Simulation summary

Experimentally, unstrained TaNO (C2/m) has a volume of 13.51 Å³/atom (diffraction). MACE-MPA-0 (machine-learned potential) gives TaNO (C2/m) (+1.6% biaxial strain in the (100) plane) a volume of 14.1 Å³ per atom.